DFT-PBEsol gives L12 Co3Nb in Pm-3m, No. 221 a lattice constant a of 3.585 Å.
DFT-r2SCAN predicts that substitutional Sb on the Ge site (site 2 of 5) in monoclinic SiGe5N8 in Pm, No. 6 (20% Sb substitution) has a lattice constant a of 7.907 Å, a lattice parameter b of 3.099 Å, a length of lattice vector c of 7.951 Å, an average distance from the impurity site to the 4 nearest atoms of 2.068 Å and a volume change per atom of 3.485 %.
DFT-PBE predicts that orthorhombic MoGeO4 in Cmmm, No. 65 (remark: not the ground state) has a lattice constant a of 6.557 Å, a lattice parameter b of 6.710 Å, a length of lattice vector c of 2.890 Å, a D_calc of 6.075 g/cm3, an average nearest-neighbour interatomic distance of 1.937 Å and a closest atom–atom distance of 1.920 Å.
DFT-PBEsol gives substitutional Ti on the Sc site (site 1 of 3) in rhombohedral Sc3YO6 in R3, No. 146 (1/12 substitution) a lattice constant a of 5.458 Å, a length of lattice vector c of 14.45 Å, an average distance from the impurity site to the 6 nearest atoms of 2.055 Å and a volume change per atom of -0.802 %.
DFT-PBE predicts that cubic In3La in Pm-3m, No. 221 has a lattice constant a of 4.797 Å, a D_calc of 7.269 g/cm3, an average nearest-neighbour interatomic distance of 3.392 Å and a closest atom–atom distance of 3.392 Å. In the lab, it shows a = 4.739 Å.
DFT-PBE predicts that CaSnO3 in R-3 has a lattice constant a of 5.570 Å, a length of lattice vector c of 15.48 Å, a D_calc of 4.951 g/cm3, an average nearest-neighbour interatomic distance of 2.130 Å and an average distance between Ca and its 6 nearest neighbours of 2.398 Å. In experiments on it, a = 5.487, c = 15.287 Å (diffraction). In experiments on CaSnO3 (perovskite type, Pnma), the density is 5.572 g/cm³ (X-ray cell volume).
DFT-r2SCAN predicts that substitutional I on the Te site in cubic RuTe2 (1/16 substitution) has a lattice constant a of 6.446 Å, an average distance from the impurity site to the 4 nearest atoms of 2.777 Å and a volume change per atom of 0.297 %.
DFT-r2SCAN predicts that substitutional Se on the P site (3-fold site) in monoclinic Au2P3 in C2/m, No. 12 (1/18 substitution) has a lattice constant a of 5.908 Å, a lattice parameter b of 14.47 Å, a length of lattice vector c of 4.785 Å, an average distance from the impurity site to the 3 nearest atoms of 2.392 Å and a volume change per atom of 1.565 %.
DFT-r2SCAN predicts that substitutional Ge on the C site (next to 2 Nb and 4 Ta) in orthorhombic NbTaCN in Pmm2, No. 25 (1/8 substitution) has a lattice constant a of 2.889 Å, a lattice parameter b of 3.045 Å, a length of lattice vector c of 10.52 Å, an average distance from the impurity site to the 6 nearest atoms of 2.434 Å and a volume change per atom of 3.828 %.
DFT-r2SCAN gives substitutional Si on the As site in tetragonal NbAsO5 in P4/nmm, No. 129 (1/4 substitution) a lattice constant a of 6.671 Å, a length of lattice vector c of 4.044 Å, an average distance from the impurity site to the 4 nearest atoms of 1.625 Å and a volume change per atom of -1.375 %.
DFT-r2SCAN predicts that monoclinic MoW2Si6 in C2/m, No. 12 has a lattice constant a of 8.443 Å, a lattice parameter b of 3.206 Å and a length of lattice vector c of 9.634 Å.
DFT-PBE predicts that rhombohedral AlLuO3 in R3m, No. 160 has a lattice constant a of 3.384 Å and a length of lattice vector c of 17.66 Å.
DFT-PBE gives substitutional Mn on the Cd site in tetragonal CdS in I-4m2, No. 119 (25% Mn doping, +2% biaxial strain in the (001) plane) a lattice constant a of 4.275 Å, a length of lattice vector c of 5.522 Å, an average distance from the impurity site to the 4 nearest atoms of 2.431 Å and a volume change per atom of -4.061 %.
DFT-r2SCAN predicts that B6P5As in Cm has a lattice constant a of 10.73 Å, a lattice parameter b of 3.234 Å, a length of lattice vector c of 9.150 Å and a conventional unit cell angle β of 115.2 °.
DFT-PBE gives tetragonal Al4CuRu in P4/nmm, No. 129 a lattice constant a of 4.128 Å and a length of lattice vector c of 11.66 Å.
DFT-PBE gives Sr2ZrTiO6 in I4/m a lattice constant a of 5.683 Å and a length of lattice vector c of 8.152 Å.